Simulation summary

Bi2 Fe1 Zr6 in #189
functional: DFT-r2SCAN
volume: 22.1 Å³ per atom

HfZrMo2O10 in P-1
functional: r²SCAN+D3(BJ)
enthalpy of formation: -2.72 eV/atom

C2H6Cd in #14
functional: DFT (LDA)
CBM effective mass: 0.76 mₑ

orthorhombic SrCuO2, under +1.12% shear between [001] and [100]
functional: DFT (LDA)
electronic density of states near the Fermi level (within about 0.2 eV): 0.170 states/eV per atom

Be2AlGaSi2As6 in P1
functional: MACE-MPA-0 (machine-learned potential)
volume: 20.8 Å³ per atom

Ba1 O6 P1 Rh1 in #163
functional: DFT-PBEsol
electronic density of states near the Fermi level (within about 0.4 eV): 0.619 states/eV per atom

Hf2 S6 V1 in #148, +3% equibiaxial strain in (0001), other strain components zero
functional: r²SCAN+D3(BJ)
net magnetic moment μ: 0.11 μB/atom

Hf1 Pd1 Sb1 in #189
functional: DFT (LDA)
electronic density of states near the Fermi level (within about 0.2 eV): 0.751 states/eV per atom

C14H14N4O4 in #2, +3% equibiaxial strain in (001), other strain components zero
functional: r²SCAN+rVV10
remark: doubtful
CBM effective mass: 3.49 mₑ

trimanganese silicide in #223, at 8 GPa
functional: DFT-HSE06
remark: doubtful: the cell isn't fully relaxed
net magnetic moment μ: 2.56 μB/atom

Mn1 Ru2 Zn1 in #166
functional: DFT-r2SCAN
enthalpy of formation: -0.04 eV/atom

ordered SnS0.2Se0.8 in #12, at 3 GPa
functional: DFT-r2SCAN
volume: 25.4 Å³ per atom

alpha-germanium selenide, -3% (001) biaxial strain
functional: DFT-HSE06
theoretical direct band gap: 1.437 eV
observed: unstrained GeSe (Pnma): smallest direct gap = 1.15 eV (single crystal, room-temperature absorption)

Cr1 Ir1 Zn4 in #12
functional: DFT-HSE06
remark: not the ground state
enthalpy of formation: -0.16 eV/atom

Ca1 Cd2 Mg1 Sc8 Zn4 in #10
functional: DFT-r2SCAN
electronic density of states near the Fermi level (within about 0.4 eV): 0.849 states/eV per atom

molybdenum disilicide in #62
functional: MS0
volume: 14.1 Å³ per atom
observed: MoSi2 (I4/mmm): volume = 13.42 Å³/atom (diffraction)

Zn3CuS4 in P-43m
functional: DFT-HSE06
remark: doubtful: it includes the strain energy of another functional's geometry
enthalpy of formation: -0.66 eV/atom

Ge1 Ni3 Ru1 Si1 in #187
functional: DFT (LDA)
electronic density of states near the Fermi level (within about 0.2 eV): 0.591 states/eV per atom

Ba1 Ca2 Sn4 in #71
functional: DFT-PBEsol
cell parameter a: 4.498 angstrom
b: 4.839 angstrom
cell parameter along the c axis: 20.31 angstrom
ρ: 5.200 g/cm3
mean nearest-neighbour distance: 3.068 angstrom

face-centered cubic ruthenium, -1% (111) biaxial strain
functional: DFT-PBEsol
theoretical band gap E_g: 0.00 eV
observed: unstrained Ru (phase not stated): band gap = 0 eV (a metal, no gap)

C3 Si2 Zr5 in #166, at the lattice parameters of Zr5Ga2C3
functional: DFT-r2SCAN
mean nearest-neighbour distance: 2.442 angstrom
Si-site bond length averaged over the 12 nearest neighbours: 3.140 angstrom

Mg1 Rh1 Ru1 Zr1 in #215
functional: DFT-PBEsol
enthalpy of formation: -0.52 eV/atom

B8 magnesium telluride
functional: DFT (LDA)
remark: doubtful: it includes the strain energy of another functional's geometry
energy relative to the P-3m1 phase: -77.66 meV per atom

Br1 I2 in #5, +1% [100] uniaxial strain
functional: SOGGA
CBM effective mass: 0.70 mₑ

Mg2 Mn1 S8 Sc3 in #166
functional: DFT-HSE06
net magnetic moment μ: 0.29 μB/atom

Al3 Ga1 In6 P10 in #6
functional: MACE-MPA-0 (machine-learned potential)
volume: 24.2 Å³ per atom

rock-salt germanium carbide in #225
functional: PET-MAD-S 1.6 (machine-learned potential)
enthalpy of formation: 1.26 eV/atom

As1 Hf2 Mg2 Sb1 in #63, -1% (001) biaxial strain
functional: DFT-r2SCAN
volume: 21.2 Å³ per atom

Cd1 I6 Mg2 in #12, at 8 GPa
functional: HSE06+D3
theoretical direct band gap: 3.092 eV
hole eff. mass (directional harmonic avg.): 0.660 mₑ

CoMoAs2 in P63/mmc
functional: PBEsol+DMFT
largest long-lived d-shell local moment in the paramagnetic state: 0.111 μB
max. instantaneous d moment: 1.756 μB
ratio of the quasiparticle effective mass to the band mass: 1.218

Au2 Ga1 In1 S4 in #121
functional: DFT-r2SCAN
volume: 22.6 Å³ per atom

tetradymite-type Sb2SeTe2 in #166, -2% (11-20) biaxial strain
functional: r²SCAN+D3(BJ)
volume: 29.9 Å³ per atom
observed: unstrained Sb2SeTe2 (R-3m): volume = 30.32 Å³/atom (302 K, diffraction)